Simulation summary

According to r2SCAN meta-GGA, SnSSe (P$\bar{6}$m2, No. 187) has a computed energy band gap of 0.00 eV. In the lab, SnSSe (alloy, P-3m1) shows a band gap of 1.59 eV (nanostructure, diffuse reflectance). According to B3LYP, ordered Ga$_{0.5}$Al$_{0.5}$As$_{0.5}$Sb$_{0.5}$ (Pmm2, No. 25) (under uniaxial strain of +2% in the [100] direction, other dimensions fixed) has a computed energy band gap of 1.17 eV. At the r2SCAN meta-GGA level, ordered PtCd$_{0.5}$Zn$_{0.5}$ (P4/mmm, No. 123) shows a computed energy band gap of 0.00 eV. According to GGA-PBEsol, D022 Al$_{3}$Nb (+1.5% shear, axes [110] and [001]) has a computed energy band gap of 0.00 eV. When unstrained Al3Nb (phase not stated) is measured, the band gap is 0 eV (metallic, no gap). According to GGA-PBEsol, Sn$_{3}$Ag$_{11}$NiSb (Pm, No. 6) (-3% (100) biaxial strain) has a computed energy band gap of 0.00 eV. At the WC level, tetragonal PbTiO3 (P4mm) (+2% biaxial strain in the (001) plane) shows a computed energy band gap of 1.69 eV. According to HSE06@PBE, a 2D slab of ZrHf$_{2}$S$_{2}$Se$_{4}$ (under an in-plane biaxial strain of -2%) has a computed energy band gap of 1.23 eV. According to PBE+D3(BJ), Hg$_{2}$Cd$_{4}$SSe$_{5}$ (P3m1, No. 156) (-0.8% (11$\bar{2}$0) biaxial strain) has a computed energy band gap of 0.00 eV. According to GGA-PBEsol, cubic Ba2BiTaO6 (Fm-3m) (-1.5% uniaxial strain along [001]) has a computed energy band gap of 2.59 eV. Experimentally, Ba2BiTaO6 (R-3) has a band gap of 3.2 eV (film, 40 nm, optical absorption). At the HSE06@PBE level, ordered Na$_{0.5}$Li$_{0.5}$NbO$_{3}$ (R3, No. 146) shows a computed energy band gap of 5.13 eV. At the GW (G₀W₀@PBE) level, cubic perovskite SnKI$_{3}$ shows a computed energy band gap of 0.84 eV. At the HSE06 hybrid DFT level, a 2D slab of VTiTe$_{4}$ shows a computed energy band gap of 0.00 eV.